First-principles data

When Ga4B3Sb7 in R3 is calculated with HSE06, the calculated smallest direct gap is 1.611 eV. We ran LDA on an ultrathin sheet of Sn2SeTe (in-plane εxx = εyy = -1%) and found that its calculated smallest direct gap is 0.772 eV. When GaIn3P2As2 in Cmm2 is calculated with QSGW, the calculated smallest direct gap is 1.221 eV. We ran MS0 on indium(I) bromide in Pm-3m and found that its calculated smallest direct gap is 1.388 eV. In experiments on InBr (Cmcm), the smallest direct gap is 2.33 eV (2 K, polarised reflection). We ran DD-r²SCANH+SOC on NaAlS2 (sodium aluminum sulfide) in R-3m and found that its calculated smallest direct gap is 2.671 eV. We ran r²SCAN on RbScS2 (rubidium scandium sulfide) in P6_3/mmc (lattice parameters set to CsScS2 values) and found that its calculated smallest direct gap is 2.713 eV. We ran CAM-B3LYP on Zn5CdSSe5 in P3m1 and found that its calculated smallest direct gap is 4.877 eV. When Fr2NiF6 (francium nickel fluoride) in Fm-3m (+1.5% biaxial strain parallel to (001), zero out-of-plane strain) is calculated with DSH, the calculated smallest direct gap is 8.377 eV. We ran PBEsol on silver metasilicate in P2_12_12_1 (uniaxial [010] strain of +0.8%) and found that its calculated smallest direct gap is 0.615 eV. We ran QSGW on GaBN2 in P3m1 (+1% biaxial strain in the (0001) plane) and found that its calculated smallest direct gap is 5.574 eV. When SrLa2PbO6 (strontium lanthanum lead oxide) in R-3 is calculated with HSE06, the calculated smallest direct gap is 4.512 eV, the shear modulus (Hill average) is 45.30 GPa, the Young's modulus (Hill average) is 116.1 GPa, the elastic constant C11 is 192.3 GPa, the elastic constant C12 is 85.37 GPa and the elastic constant C13 is 36.68 GPa. We ran N12 on MgAg2SiTe4 in I-42m (-1% uniaxial strain along [110]) and found that its calculated smallest direct gap is 0.673 eV.